Simulation summary

| Crystal | Symmetry | Case | Functional | Remark | Result | experiment |
|---|---|---|---|---|---|---|
| Co3 Sc4 Zn1 | P4/mmm, no. 123 | Cu dopant on a Zn site, 1 in 4 | r2SCAN+rVV10 | - | DOS near EF (about ±0.4 eV) 0.501 states/eV per atom; spin polarisation of the electronic states near the Fermi level 13.59 %; largest atomic spin magnetic moment 1.197 Bohr magnetons | - |
| (110)-oriented orthorhombic LaTaO₄ surface | - | 7.6 Å film | r2SCAN | - | surface formation energy 1.04 J/m2 | - |
| S3 Se1 Ta1 W1 | - | P dopant on a S site (site 1 of 3) in a sheet, 1 in 18 | MACE-MPA-0 (machine-learned potential) | - | substitution energy E_sub 1.42 eV | - |
| HoIn3 | Pm-3m | - | r2SCAN | - | E_f -0.57 eV atom⁻¹ | - |
| Br1 K1 | R3m, no. 160 | - | evGW@r2SCAN | - | calculated E_gap 7.55 eV | Br1 K1 (rock-salt, Fm-3m): band gap = 7.5 eV (approximate) |
| Ge2 Rh3 | P3̄m1, no. 164 | neutral Rh-site vacancy (12-fold site), 30-atom cell, Ge-rich | HSE06 | doubtful: it includes the strain energy of another functional's geometry | E_form 0.79 eV | - |
| SrAgIn2Sn | I4mm | (100) surface, 4.6 Å film | WC | - | DOS near EF (about ±0.2 eV) 0.538 states/eV per atom | - |
| F2 Ra1 | Fm3̄m, no. 225 | - | r2SCAN | - | volume per atom 21.8 A^3/atom | volume = 21.52 Å³/atom (diffraction) |